Simulation summary

Zn2Te3O8 [C2/c] by r2SCAN meta-GGA (remark: doubtful) => conduction-band effective mass 1.94 m_e
cubic Mg2Ge by DFT-LDA => conduction-band effective mass 0.22 m_e; vs observed: electron mass = 0.18 m_e (quoted in a review)
SrPbZr2O6 [Pmm2] by DFT (PBE) => conduction-band effective mass 0.66 m_e
Li2GeS3 [Cc] by PBEsol+D3(BJ) (remark: doubtful) => conduction-band effective mass 1.24 m_e